First-principles data

1. WRu (#123): PBE (remark: without LO-TO splitting) maximum zone-center phonon frequency (no LO-TO splitting) 205 cm-1
2. bismuth selenobromide (#62): rVV10 (remark: without LO-TO splitting) maximum zone-center phonon frequency (no LO-TO splitting) 175 cm-1; vs experimental value: BiSeBr (Pnma): highest zone-centre phonon = 180 cm⁻¹ (film, Raman)
3. TiSnS4, sheet: PBE (remark: without LO-TO splitting) maximum zone-center phonon frequency (no LO-TO splitting) 354 cm-1
4. Cd4S2SeTe (#119): MACE-MPA-0 (machine-learned potential) (remark: without LO-TO splitting) maximum zone-center phonon frequency (no LO-TO splitting) 233 cm-1
5. cesium bromide (#225), lattice fixed to that of CsCl: WC (remark: without LO-TO splitting) maximum zone-center phonon frequency (no LO-TO splitting) 96 cm-1; vs experimental value: unstrained CsBr (Pm-3m): highest zone-centre phonon = 76.39 cm⁻¹ (measured phonon dispersion)
6. anti-CdI2-type tantalum hemicarbide, (0001) in-plane biaxial strain of -1%: LDA (remark: without LO-TO splitting) maximum zone-center phonon frequency (no LO-TO splitting) 694 cm-1
7. CaTiO3 (P4mm), on the lattice of PbTiO3: LDA (remark: without LO-TO splitting) maximum zone-center phonon frequency (no LO-TO splitting) 646 cm-1
8. NbTi3O8 (#21): SevenNet-l3i5 (machine-learned potential) (remark: without LO-TO splitting) maximum zone-center phonon frequency (no LO-TO splitting) 659 cm-1
9. MnTe (Fm-3m): rVV10 (remark: not the ground state; without LO-TO splitting) maximum zone-center phonon frequency (no LO-TO splitting) 131 cm-1; vs experimental value: MnTe (F-43m): highest zone-centre phonon = 190 cm⁻¹ (film, 17 K, Raman scattering)
10. hexagonal diamond Si (P63/mmc), +1% biaxial strain in the (10-10) plane, other dimensions held: PET-OMAD-S (machine-learned potential) (remark: without LO-TO splitting) maximum zone-center phonon frequency (no LO-TO splitting) 490 cm-1; vs experimental value: unstrained Si (4-layer polytype, P63/mmc): highest zone-centre phonon = 516 cm⁻¹ (powder, Raman at room temperature)
11. Mg2Zn2SeTe3 (#42): PET-OMAD-S (machine-learned potential) (remark: without LO-TO splitting) maximum zone-center phonon frequency (no LO-TO splitting) 279 cm-1
12. Hg3STe2 (#156), +1.5% axial strain along [0001] at fixed cross-section: Stillinger-Weber (force field) (remark: without LO-TO splitting) maximum zone-center phonon frequency (no LO-TO splitting) 316 cm-1
13. zinc-blende indium arsenide (#216), (001) in-plane biaxial strain of -0.8%: PBE (remark: without LO-TO splitting) maximum zone-center phonon frequency (no LO-TO splitting) 201 cm-1; vs experimental value: unstrained InAs (F-43m): highest zone-centre phonon = 216.3 cm⁻¹ (Raman line scan)
14. CdHgS2 (P3m1), +1.5% biaxial strain in the (0001) plane, other dimensions held: LDA (remark: without LO-TO splitting) maximum zone-center phonon frequency (no LO-TO splitting) 296 cm-1
15. InAlBN3 (#156): MACE-MPA-0 (machine-learned potential) (remark: without LO-TO splitting) maximum zone-center phonon frequency (no LO-TO splitting) 1074 cm-1
16. B2 ScRu: MACE-MPA-0 (machine-learned potential) (remark: without LO-TO splitting) maximum zone-center phonon frequency (no LO-TO splitting) 165 cm-1
17. TaRuGe (P4/nmm): MACE-MPA-0 (machine-learned potential) (remark: without LO-TO splitting) maximum zone-center phonon frequency (no LO-TO splitting) 253 cm-1
18. Be12Pt (#139), ε_[001] = +1.5%, uniaxial: PBE (remark: without LO-TO splitting) maximum zone-center phonon frequency (no LO-TO splitting) 819 cm-1
19. HfSnGe2O8 (Cmm2), +2.25% biaxial strain in the (001) plane, other dimensions held: PBEsol (remark: without LO-TO splitting) maximum zone-center phonon frequency (no LO-TO splitting) 749 cm-1
20. Al4PN3 (#215): MACE-MPA-0 (machine-learned potential) (remark: without LO-TO splitting) maximum zone-center phonon frequency (no LO-TO splitting) 568 cm-1
21. HgZn4S3Se2 (#160): PBE (remark: without LO-TO splitting) maximum zone-center phonon frequency (no LO-TO splitting) 330 cm-1
22. rock-salt magnesium selenide: PBEsol (remark: without LO-TO splitting) maximum zone-center phonon frequency (no LO-TO splitting) 190 cm-1
23. WNi2Al (#225): PET-OMat-S (machine-learned potential) (remark: without LO-TO splitting) maximum zone-center phonon frequency (no LO-TO splitting) 296 cm-1
24. Ta4Si3Ge (#47): PBEsol (remark: without LO-TO splitting) maximum zone-center phonon frequency (no LO-TO splitting) 404 cm-1
25. Ga2AlN3 (P3m1), +3% uniaxial strain along [11-20]: LDA (remark: without LO-TO splitting) maximum zone-center phonon frequency (no LO-TO splitting) 756 cm-1
26. Hg2SSe (#115), (001) in-plane biaxial strain of +1%: Stillinger-Weber (force field) (remark: without LO-TO splitting) maximum zone-center phonon frequency (no LO-TO splitting) 336 cm-1
27. InGaS2 (#187): PBE+D3(BJ) (remark: without LO-TO splitting) maximum zone-center phonon frequency (no LO-TO splitting) 332 cm-1
28. Sr2CuAsO6 (#225): PBEsol (remark: without LO-TO splitting) maximum zone-center phonon frequency (no LO-TO splitting) 663 cm-1
29. SrAgOF (#129), under an applied pressure of 2 GPa: PET-OMat-S (machine-learned potential) (remark: without LO-TO splitting) maximum zone-center phonon frequency (no LO-TO splitting) 373 cm-1
30. thorium diselenide (#62): r2SCAN (remark: without LO-TO splitting) maximum zone-center phonon frequency (no LO-TO splitting) 201 cm-1
31. Zn2AsBr (R-3m): MACE-MPA-0 (machine-learned potential) (remark: without LO-TO splitting) maximum zone-center phonon frequency (no LO-TO splitting) 152 cm-1
32. ScInN2 (#166), -4.5% axial strain along [0001] at fixed cross-section: optB88-vdW (remark: without LO-TO splitting) maximum zone-center phonon frequency (no LO-TO splitting) 597 cm-1